First-principles data

When orthorhombic AgSbTe$_2$ (No. 38) is calculated with r²SCAN, the volume is 28 Å³ per atom. In experiments on AgSbTe2 (P4/mmm), the volume is 27.91 Å³/atom (293 K, diffraction).
We ran GGA-PBEsol on LiAlSe2 (lithium aluminum selenide) (R3m) and found that its volume is 23 Å³ per atom.
When orthorhombic In$_3$Se (No. 44) is calculated with DFT-LDA (remark: doubtful: it relaxed to a cell whose proportions differ from the given one's by over 8%), the volume is 25 Å³ per atom.
When monoclinic NiPdSn$_2$S$_6$ (No. 8) is calculated with rev-vdW-DF2, the volume is 23 Å³ per atom.